First-principles data

We ran r2SCAN on Al₂ZnAu₄Ag [R3̄m, no. 166] and found that its energy of formation is -0.24 eV per atom.
We ran r2SCAN on AlMnCo₂ [P4/mmm, no. 123] and found that its energy of formation is -0.34 eV per atom. Experiment gives AlMnCo2 (alloy, Pm-3m) a formation enthalpy of -110.4 kJ/mol (298 K, high-temperature direct synthesis calorimetry).